Calculated properties

Q: What does r²SCAN give for TaZnSrO4 (I4mm) (cell parameters taken from SrZnRuO4)?
A: The computed band gap is 0.00 eV.

Q: What does r²SCAN give for ScLuAl2O6 (I-42m)?
A: The computed band gap is 3.50 eV.

Task: estimate the HSE result for TlBiO3 (Pbcm) (remark: doubtful: the step to a band edge, which was taken from another method's bands, may not hold here).
Answer: computed band gap 0.81 eV

Task: estimate the rev-vdW-DF2 result for hexagonal BN (ε_[11-20] = +0.8%, uniaxial).
Answer: computed band gap 3.46 eV
As measured, unstrained BN (hexagonal (hBN), P63/mmc) has an optical gap of 5.9 eV (electron energy loss spectroscopy).

Task: estimate the GGA-PBEsol result for Ba2ZrTiSe6 (P-3m1) (at 3 GPa).
Answer: computed band gap 0.00 eV

Task: estimate the DFT-LDA result for BeCd3S2Se2 (P3m1).
Answer: computed band gap 0.72 eV

Task: estimate the LAK result for InScO3 (R3c).
Answer: computed band gap 3.72 eV

Q: What does RPBE give for Pd2KO3 (R-3m)?
A: The computed band gap is 0.35 eV.

Q: What does GGA-PBEsol give for InGaAlSb3 (Imm2) (+1% uniaxial strain along [001])?
A: The computed band gap is 0.16 eV.

Task: estimate the GGA-PBE result for Sn8CuAu (C222) (ε_[010] = +0.5%, uniaxial).
Answer: computed band gap 0.00 eV

Q: What does GLLB-SC give for Ag2LiScCl6 (Fm-3m) (at 6 GPa)?
A: The computed band gap is 3.06 eV.

Task: estimate the rSCAN result for a nanosheet of ZrSSe.
Answer: computed band gap 1.10 eV

Q: What does DFT-LDA give for Pt2NiRu (P4/mmm)?
A: The computed band gap is 0.00 eV.

Q: What does revPBE give for Ti2SrBaO6 (Amm2) (biaxially strained by +1% in the (010) plane)?
A: The computed band gap is 2.11 eV.
When Ba0.5Sr0.5TiO3 (alloy, Pm-3m) is measured, the optical gap is 3.05 eV (film, spin-coated at 5500 rpm on Si, annealed at 850 C, Tauc plot from reflectance).

Q: What does HSE give for Al2O3 (R-3)?
A: The computed band gap is 7.77 eV.
Measurements on Al2O3 (phase not stated) find a band gap of 8.7 eV (approximate value).

Task: estimate the DFT-LDA result for NiBiO3 (R3c).
Answer: computed band gap 0.00 eV
When NiBiO3 (triclinic distorted perovskite, P-1) is measured, the band gap is 1.1 eV (powder, soft X-ray emission and absorption).

Q: What does PBE0 give for AlGaInP3 (Imm2)?
A: The computed band gap is 2.88 eV.

Task: estimate the GW (G0W0 from PBE) result for layered hexagonal ScN.
Answer: computed band gap 1.45 eV
When ScN (Fm-3m) is measured, the band gap is 0.9 eV.

Q: What does TPSS give for TaTiSi2 (Pmm2)?
A: The computed band gap is 0.00 eV.

Q: What does GGA-PBEsol give for TiZrPb2O6 (Pmm2) (biaxially strained by +3% in the (001) plane) (remark: doubtful: the cells may differ in a second way, such as a distortion that only some of them made, so their differences needn't come from the stated change)?
A: The computed band gap is 2.65 eV.

Q: What does HSE06@PBE give for cubic InP (F-43m) (biaxially strained by +2% in the (001) plane)?
A: The computed band gap is 0.81 eV.
In the lab, unstrained InP (cubic (-43m), F-43m) shows a band gap of 1.35 eV.

Task: estimate the HSE06@PBE result for Rb2PbO3 (Cmcm).
Answer: computed band gap 2.79 eV

Q: What does GW (G0W0 from PBEsol) give for alpha-Li3N (ε_[0001] = +0.5%, uniaxial) (remark: doubtful: the differences between the cells may be largely numerical noise or rounding)?
A: The computed band gap is 1.85 eV.
When unstrained Li3N (P6/mmm) is measured, the band gap is 2.2 eV (300 K).

Q: What does LAK give for Al3Ru (R-3m)?
A: The computed band gap is 0.00 eV.

Task: estimate the GGA-PBEsol result for Ru5W2Ta3 (P4/mmm).
Answer: computed band gap 0.00 eV

Task: estimate the GGA-PBEsol result for Hg5Se2Te3 (I-4m2) (cell parameters taken from Cd5Se2Te3).
Answer: computed band gap 0.00 eV

Task: estimate the r²SCAN+rVV10 result for Sn5Ge3O8 (Imm2) (+0.75% biaxial strain in the (001) plane).
Answer: computed band gap 0.50 eV

Q: What does r²SCAN give for AgCuAu2Sn2 (Cmcm) (+1.2% biaxial strain in the (001) plane)?
A: The computed band gap is 0.00 eV.

Task: estimate the HSE06@PBE result for beta-CdH2O2 (ε_[11-20] = +4.5%, uniaxial).
Answer: computed band gap 3.18 eV
Experimentally, CdH2O2 (P-3m1) has a band gap of 4.45 eV (nanostructure, 40 nm, optical absorption).

Task: estimate the HSE06@PBE result for rock-salt LiCl (biaxially strained by -1% in the (001) plane).
Answer: computed band gap 7.83 eV
In the lab, unstrained LiCl (rock salt, Fm-3m) shows a band gap of 9.4 eV (mostly low-temperature values).

Task: estimate the GGA-PBEsol result for Al2MgH8 (P-3m1).
Answer: computed band gap 4.17 eV

Task: estimate the AM05 result for Zr4Al3C6 (P63/mmc).
Answer: computed band gap 0.00 eV